First-principles data

Compound & Space group & Theory & Remark & Result & observed \\
\hline
GdPtCu2Zn2 & Amm2 & r2SCAN+rVV10 & - & maximum atomic magnetic moment μ_max 7.12 Bohr magnetons; magnetization 0.92 T; magnitude of the spin polarization at the Fermi level 11 %; min(E_non-FM) − E_FM 7 meV per magnetic atom & - \\
SrLaCuCoO5 & Pmm2, no. 25 & r2SCAN & - & maximum atomic magnetic moment μ_max 2.57 Bohr magnetons; magnetization 0.00 T; min(E_non-FM) − E_FM -109 meV per magnetic atom & - \\
RbCeGa8 & I41/amd & r2SCAN & - & maximum atomic magnetic moment μ_max 1.13 Bohr magnetons; magnitude of the spin polarization at the Fermi level 0.0 % & - \\
Na2FeTiO4 & P2/m, no. 10 & r2SCAN & the magnetic order is undecided & maximum atomic magnetic moment μ_max 3.53 Bohr magnetons; magnetization 0.00 T; magnitude of the spin polarization at the Fermi level 0.0 %; min(E_non-FM) − E_FM 0.0 meV per magnetic atom & - \\
EuZr4S5 & R-3m, no. 166 & r2SCAN & the magnetic order is undecided & maximum atomic magnetic moment μ_max 6.80 Bohr magnetons; magnetization 0.44 T; magnitude of the spin polarization at the Fermi level 8 %; min(E_non-FM) − E_FM 1 meV per magnetic atom & - \\
Mn3Cr2O8 & R-3m, no. 166 & r2SCAN & - & maximum atomic magnetic moment μ_max 3.65 Bohr magnetons; magnetization 1.39 T; magnitude of the spin polarization at the Fermi level 100 %; min(E_non-FM) − E_FM 34 meV per magnetic atom & - \\
CeAlGe & I4_1md, no. 109 & r2SCAN & the magnetic order is undecided & maximum atomic magnetic moment μ_max 0.97 Bohr magnetons; magnetization 0.18 T; magnitude of the spin polarization at the Fermi level 22 %; min(E_non-FM) − E_FM 1 meV per magnetic atom & saturation moment per atom 0.2667 μB (in a saturating field, along a, 1.8 K, vibrating-sample magnetometry at 140 kOe) \\
NaCoF3 & Cmcm, no. 63 & r2SCAN & - & maximum atomic magnetic moment μ_max 2.60 Bohr magnetons; magnetization 0.00 T; min(E_non-FM) − E_FM -36 meV per magnetic atom & NaCoF3 (Pnma): ordered moment 3.4 μB (for Co, 4.2 K) \\
K4CoNiP4 & C2/m, no. 12 & r2SCAN+rVV10 & - & maximum atomic magnetic moment μ_max 0.99 Bohr magnetons; magnetization 0.00 T; min(E_non-FM) − E_FM -37.8 meV per magnetic atom & - \\
Fe3Co4Ge & P4/mmm, no. 123 & r2SCAN & - & maximum atomic magnetic moment μ_max 3.15 Bohr magnetons; magnetization 1.99 T; magnitude of the spin polarization at the Fermi level 28 % & - \\
NaNiF3 & Pm-3m, no. 221 & r2SCAN+rVV10 & - & maximum atomic magnetic moment μ_max 1.66 Bohr magnetons; magnetization 0.00 T; min(E_non-FM) − E_FM -135 meV per magnetic atom & NaNiF3 (perovskite, Pnma): ordered moment 2.2 μB (for Ni, neutron diffraction); NaNiF3 (phase not stated): saturation moment per atom 0.0118 μB (in a saturating field, 77 K, weak ferromagnetic moment of canted antiferromagnet) \\
Li4GdCd4 & I4/mmm, no. 139 & r2SCAN & - & maximum atomic magnetic moment μ_max 7.43 Bohr magnetons; magnetization 0.00 T; magnitude of the spin polarization at the Fermi level 0.0 %; min(E_non-FM) − E_FM -6 meV per magnetic atom & - \\
Fe4Rh & R-3m, no. 166 & r2SCAN & - & maximum atomic magnetic moment μ_max 3.02 Bohr magnetons; magnetization 2.29 T; magnitude of the spin polarization at the Fermi level 30 %; min(E_non-FM) − E_FM 130.2 meV per magnetic atom & Fe0.8Rh0.2 (alloy): saturation moment per atom 2.42 μB \\
MgNi & Pm-3m & r2SCAN & - & maximum atomic magnetic moment μ_max 0.26 Bohr magnetons; magnetization 0.08 T; magnitude of the spin polarization at the Fermi level 42 %; min(E_non-FM) − E_FM 5 meV per magnetic atom & - \\
antiperovskite Co3SnN & - & r2SCAN & - & maximum atomic magnetic moment μ_max 1.14 Bohr magnetons; magnetization 0.74 T; magnitude of the spin polarization at the Fermi level 14 %; min(E_non-FM) − E_FM 34 meV per magnetic atom & - \\
PuCoAl & P-62m, no. 189 & r2SCAN & - & maximum atomic magnetic moment μ_max 4.64 Bohr magnetons; magnetization 0.98 T; magnitude of the spin polarization at the Fermi level 47 %; min(E_non-FM) − E_FM 5 meV per magnetic atom & - \\